First-principles data

DFT (PBEsol) predicts that V2PtSi2 in Immm has a bulk modulus of 205 GPa.
DFT-LDA gives Mg6Ir2Rh in P-3m1 a mean density of states in a window of roughly ±0.2 eV centred on E_F of 0.327 states/eV per atom.
HSE06 hybrid DFT predicts that Ba2SnO4 in Pbam (on the lattice of Ba2PtO4) has a frequency of the lowest Γ-point optical mode (negative values denote imaginary frequencies) of 67.36 1/cm.
Stillinger-Weber (force field) gives CdS₃TeZn₃ in P3m1 (under 2 GPa) a frequency of the lowest Γ-point optical mode (negative values denote imaginary frequencies) of 58.41 1/cm.
HISS predicts that ordered AuBr₁.₅Cl₀.₅ in Pm (under 4 GPa) (remark: doubtful: the run may have ended in a false, metastable or unconverged electronic or spin state) has a mean density of states in a window of roughly ±0.2 eV centred on E_F of 0.506 states/eV per atom.
vdW-DF-cx gives AlSiCN in P3m1 (-2.4% biaxial strain in the (0001) plane) a total energy per atom referenced to zero strain of 20.57 meV/atom and an average in-plane stress (tensile positive) of -13.54 GPa.
DFT (PBEsol) predicts that TiCu2Al3 in Pm has a formation energy per atom of -0.25 eV per atom.
rVV10 predicts that PtPbS2Se in C2/m has a mean density of states in a window of roughly ±0.2 eV centred on E_F of 0.095 states/eV per atom.
r2SCANh predicts that BrCl₅CsSiTl in Imm2 has a mean atomic volume of 28.5 Å³/atom.
DFT (PBEsol) gives F₂HfTe in R3m an elastic tensor component C13 of 53.05 GPa, an elastic tensor component C33 of 160.0 GPa, an elastic tensor component C44 of 40.72 GPa, a Voigt-Reuss-Hill Poisson ratio ν_VRH of 0.318, a v_L (polycrystal) of 4.416 km s⁻¹ and a transverse sound velocity v_t of the polycrystalline aggregate of 2.281 km s⁻¹.
r2SCAN meta-GGA gives PtTi₂W in P4/mmm a mean atomic volume of 15.5 Å³/atom.
r2SCAN meta-GGA predicts that HfY₃Zn₄ in P4/mmm (using the Sc₃HfZn₄ cell parameters) has a mean nearest-neighbour (NN) spacing of 2.844 Å and an avg. NN distance at the Y site (8 neighbors) of 2.915 Å.
DFT (PBEsol) predicts that Cu₂Pt in Cmcm has a mean density of states in a window of roughly ±0.2 eV centred on E_F of 0.372 states/eV per atom.
DFT-LDA gives Ti2W in I4/mmm a mean density of states in a window of roughly ±0.2 eV centred on E_F of 1.645 states/eV per atom and a mean carrier speed at the Fermi energy of 2.781 10⁵ m/s.
r2SCAN+SOC gives rocksalt scandium monosulfide a mean density of states in a window of roughly ±0.4 eV centred on E_F of 0.529 states/eV per atom.
r2SCAN meta-GGA predicts that Au₃Rh in Pm-3m has a mean carrier speed at the Fermi energy of 3.948 10⁵ m/s.
HSE06 hybrid DFT gives As₂BaCu₄ in Cmmm (under 15 GPa) a mean atomic volume of 15.9 Å³/atom. As measured, As2BaCu4 (R-3m) at ambient pressure has a volume of 18.09 Å³/atom (diffraction).
r2SCAN meta-GGA gives CrLi₃Mo₂O₆ in C2/m (remark: not the ground state; doubtful; without LO-TO splitting) a highest phonon wavenumber at q = 0 (without LO–TO splitting) of 644 1/cm.
HSE06 hybrid DFT gives CaCoH₆Li in F-43m ((110) in-plane biaxial strain of +2%, no out-of-plane cell relaxation) a calculated bandgap energy of 4.48 eV.
GAM predicts that TaRu5Si4 in P4/mmm (+0.75% biaxial strain in the (110) plane) has a mean atomic volume of 12.9 Å³/atom.
DFT (PBEsol) predicts that AuY in Cmcm has a mean atomic volume of 23.1 Å³/atom. In the lab, AuY (Pm-3m) shows a volume of 22.54 Å³/atom (diffraction).
vdW-DF3-opt2 predicts that Al₂CaLaSi₂ in C2/m has a calculated bandgap energy of 0.00 eV.
rSCAN gives Mg3Pd2Cu in P4/mmm a calculated bandgap energy of 0.00 eV.
DFT (PBEsol) predicts that HfNi3 in Pm-3m (on the lattice of HfIr3) has a total magnetic moment per atom of 0.00 μ_B/atom.
MACE-MPA-0 (machine-learned potential) gives HfZr2O in Cmmm a shear modulus (VRH average) of 60.76 GPa, an E_Hill of 162.3 GPa, a Voigt-Reuss-Hill Poisson ratio ν_VRH of 0.336, a v_L (polycrystal) of 5.189 km s⁻¹, a transverse sound velocity v_t of the polycrystalline aggregate of 2.580 km s⁻¹ and a θ_D from elastic constants of 334.3 K.
DFT (PBEsol) predicts that indium (In) in Pm-3n (remark: without LO-TO splitting) has a highest phonon wavenumber at q = 0 (without LO–TO splitting) of 157 1/cm.
r2SCAN meta-GGA predicts that CGe₅Si₆ in C2 has a mean atomic volume of 19.0 Å³/atom.
AM05 predicts that CRu₂ in Pnnm (using the Co₂C cell parameters) has a mean density of states in a window of roughly ±0.2 eV centred on E_F of 0.811 states/eV per atom.
DFT (PBEsol) predicts that ordered Sn₀.₅Ge₀.₅ in P3m1 (ε_biax = +1.5% in the (11-20) plane) has a total energy per atom referenced to zero strain of 4.339 meV/atom and an average in-plane stress (tensile positive) of 1.639 GPa.
DFT-LDA gives mercury(I) fluoride (HgF) in I4/mmm (remark: without LO-TO splitting) a highest phonon wavenumber at q = 0 (without LO–TO splitting) of 334 1/cm.
PET-MAD-S 1.6 (machine-learned potential) gives In₃P₂Sb in Imm2 a θ_D from elastic constants of 244.7 K.
revPBE0 predicts that CdH₂O₂ in Cm (ε_biax = +3% in the (001) plane) has a calculated minimum direct energy gap of 4.377 eV.